Calculated properties

According to TPSSh, PdTl2Br4Cl2 in I4/mmm has a theoretical VBM–CBM gap of 1.02 eV.

At the PBEsol level, chalcopyrite AgGaS2 in I-42d shows a harmonic average of the effective mass of holes over crystal directions of 0.330 m_e.

According to vdW-DF-cx, Cd2BaCs2Se4 in C2/m, no. 12 has an effective mass of electrons of 0.23 m_e.

At the WC level, AlAg7 in P-1, no. 2 shows an average DOS within approximately ±0.2 eV of the Fermi level of 0.279 states/eV per atom.

At the PET-OMat-S (machine-learned potential) level, MnSrSb2 in P4/nmm, no. 129 ((001) biaxial strain, ε = +0.75%) shows an elastic strain energy of 0.652 meV atom⁻¹ and a mean in-plane stress σ∥ (positive = tensile) of 0.501 GPa.

According to mBEEF, InAg3 in I4/mmm, no. 139 (+0.8% axial strain in the [001] direction) has an average DOS within approximately ±0.2 eV of the Fermi level of 0.285 states/eV per atom, an average electron speed at the Fermi level of 13.05 10⁵ m/s, an elastic strain energy of 0.148 meV atom⁻¹ and a σ (uniaxial, tension positive) of 0.275 GPa.

At the PET-OMat-S (machine-learned potential) level, ScPtNS in P4/mmm shows a cell volume per atom of 14.5 Å3/atom.

Experimentally, unstrained IrSi (Pnma) has a volume of 13.99 Å³/atom (diffraction). According to PBEsol, MnP-type IrSi (+3% axial strain in the [010] direction) has a cell volume per atom of 14.2 Å3/atom.

According to PBEsol, Au3K2CsSb2 in R-3m, no. 166 has a formation energy per atom of -0.44 eV per atom.

At the PBEsol level, Rh3TiZr2 in Immm, no. 71 (+3% axial strain in the [001] direction) shows a cell volume per atom of 16.9 Å3/atom.

According to LDA, CrSi in P2_13, no. 198 (-1.5% axial strain in the [110] direction) has an average DOS within approximately ±0.2 eV of the Fermi level of 1.045 states/eV per atom.

At the PBEsol level, Sn2Mn2U in I4/mmm, no. 139 (remark: not the ground state) shows an incompressibility of 95 GPa.